[a fit to the RPA's screening (on r2SCAN's bands)] chlorotrifluorosilane in No. 160: range-separation parameter of the model dielectric function = 1.32 Å⁻¹
[r2SCAN+U] WCoCl5 in No. 12: maximum atomic magnetic moment μ_max = 2.65 μB, μ_0M = 0.00 T, E(lowest non-FM order) − E(FM) = -15 meV per magnetic atom
[r2SCAN] V2Mn2Fe in P4/nmm: ΔH_f = -0.1 eV atom⁻¹
[r2SCAN] Mn5FeCo2As2 in P42/mmc: cell volume per atom = 14 A^3/atom
[r2SCAN] Pb3CdBa5 in No. 193: density = 6.32 g/cm^3, decomposition energy (negative if stable) = 98 meV atom⁻¹, cohesive energy per atom = 2.79 eV atom⁻¹, DOS(E_F) = 1.12 per eV per atom
[PBE] CALGO in No. 36: ΔH_f = -3.1 eV atom⁻¹
[r2SCAN] TlPaF6 in Fm-3m: density = 3.90 g/cm^3, decomposition energy (negative if stable) = 39 meV atom⁻¹, cohesive energy per atom = 5.23 eV atom⁻¹
[HSE06] LiScZrO4 in Pmc21: theoretical energy gap = 5.6 eV
[r2SCAN] Pt3CuO4 in No. 223: density = 12.82 g/cm^3, decomposition energy (negative if stable) = 145 meV atom⁻¹, cohesive energy per atom = 4.48 eV atom⁻¹, DOS(E_F) = 0.44 per eV per atom
[PBE] V3Re in Pm-3n: net spin moment = 0.0 μB per atom
[r2SCAN+U] V2UO6 in No. 2: net spin moment = 0.4 μB per atom
[r2SCAN] Pt2Mo-type Ni2V in No. 71: cell volume per atom = 11 A^3/atom; vs expt.: volume = 11.57 Å³/atom (diffraction)
[r2SCAN+D3] MgSiO4H2 in No. 6: theoretical energy gap = 5.3 eV
[r2SCAN+rVV10] CdZnCl4 in P2/m: net spin moment = 0.0 μB per atom
[r2SCAN] KRuF6 in R-3m: bulk modulus B = 22 GPa
[r2SCAN] cubic K2LiAlF6 in Fm-3m: cell volume per atom = 12 A^3/atom; vs expt.: volume = 12.06 Å³/atom (diffraction)